First-principles data

wadeite-type K2O9Si4 by r²SCAN0 -> cell length a 6.582 Å, unit-cell parameter c 9.481 Å [observed: a = 6.612, c = 9.51 Å (diffraction)]
kalininite (Cr2S4Zn) by optB86b-vdW -> formation energy -0.82 eV per atom
brannerite-type MgO6V2 (C2/m) by r2SCAN -> formation energy -2.68 eV per atom [observed: formation enthalpy -2202 kJ/mol (298 K)]
BiClCu3O8Se2 francisite by revPBE -> formation energy -0.67 eV per atom
C6Cr23 (Fm-3m) by r²SCAN+D4 -> average volume per atom 10.3 Å³/atom [observed: volume 10.41 Å³/atom (diffraction)]
D024 HfPd3 (P63/mmc) by SCAN -> cell length a 5.586 Å, unit-cell parameter c 9.167 Å [observed: a = 5.606, c = 9.211 Å (TiNi3 type)]
D03-ordered AlFe3 by HSEsol -> average volume per atom 12.3 Å³/atom
α-CdO4S by r2SCAN -> average volume per atom 12.2 Å³/atom [observed: volume 12.12 Å³/atom (diffraction)]
CaWO4 (I41/a) by HSE06 -> formation energy -2.67 eV per atom [observed: formation enthalpy -387 kcal/mol, or -2.8 eV/atom (298 K)]
CdI2-type MgI2 (P-3m1) by revPBE (remark: it relaxed far from the starting structure) -> calculated energy band gap 3.75 eV
LaNiO2 (P4/mmm) by vdW-DF2 -> formation energy -2.47 eV per atom
Be (P63/mmc) by r²SCAN, harmonic (remark: without LO-TO splitting) -> highest Γ-point phonon frequency 709 cm-1
scheelite-type CaMoO4 (I41/a) by r²SCAN0 -> average volume per atom 12.8 Å³/atom [observed: volume 12.98 Å³/atom (diffraction)]
GdPd (Cmcm) by r2SCAN -> average volume per atom 22.9 Å³/atom [observed: volume 22.41 Å³/atom (diffraction)]
α-As2Te3 (C2/m) by vdW-DF-cx -> cell length a 14.161 Å, cell length b 4.042 Å, unit-cell parameter c 9.734 Å, lattice parameter β 96.15 degrees [observed: a = 14.342, b = 4.016, c = 9.89 Å (300 K, powder X-ray diffraction, on the paper's own axes)]
Au2K2S4Sn (P-1) by r2SCAN -> cell length a 7.365 Å, cell length b 8.288 Å, unit-cell parameter c 9.175 Å, lattice parameter β 82.50 degrees, interaxial angle gamma 68.62 degrees
AlCTi2 MAX phase by SCAN -> longitudinal elastic wave velocity 8.77 km/s, transverse sound velocity 5.52 km/s, T_D 754 K [observed: longitudinal speed of sound 8.525 km/s (polycrystal, ultrasonic speeds of sound), transverse speed of sound 5400 m/s (211 MAX phase), Debye temperature 619 K (polycrystal, calorimetric, low-temperature heat capacity)]
Cu2O(SO4) (C2/m) by r²SCAN+rVV10 -> spin contribution to the Cu magnetic moment 0.65 Bohr magnetons [observed: ordered moment 0.86 μB (monoclinic dolerophanite, for Cu, 1.5 K, neutron powder diffraction)]
chalcopyrite CuSe2Tl by optB88-vdW -> formation energy -0.21 eV per atom [observed: formation enthalpy -97.91 kJ/mol (298 K, EMF)]
O18Se5Sr2V3 (Pnma), after r2SCAN+U structural relaxation by PBE0 -> calculated energy band gap 4.79 eV
Cl4CuRb2 (Cmce) by PBE0 -> average volume per atom 29.8 Å³/atom [observed: volume 28.70 Å³/atom (diffraction)]
Ba5Nb4O15 (P-3m1) by HSEsol -> static relative permittivity 56.8 [observed: static permittivity 39 (ceramic, at 4.7 GHz)]
monoclinic CuO by r²SCAN, harmonic (remark: with Born charges and ε∞ in PBEsol+U) -> NAC-corrected ω_max at Γ 616 cm-1
CO3Rb2 (P21/c) by RPBE (remark: it relaxed far from the starting structure) -> formation energy -1.64 eV per atom [observed: formation enthalpy -269.6 kcal/mol (298 K)]